DFT results

In the lab, Li3TaO4 (alloy, Fm-3m) at ambient pressure shows a smallest direct gap of 4.95 eV (diffuse reflectance). DFT-HSE06 gives lithium orthotantalate (Pmn2₁) (at a pressure of 2.5 GPa) a computed direct gap E_g,dir of 5.710 eV.
GW (G₀W₀@HSE06) gives CsNa₂As (cesium sodium arsenide) (Fm3̄m) a computed direct gap E_g,dir of 1.804 eV.
DFT (LDA) predicts that tetracyanoethylene (Pm3̄m) has a computed direct gap E_g,dir of 3.164 eV.
DFT (LDA) predicts that LaSc₃Co₄Ge₂Si₂ (I4mm) (ε_biax = -3% in the (001) plane) (remark: doubtful: the gap is so narrow that the bands may be crossed or inverted) has a computed direct gap E_g,dir of 0.033 eV.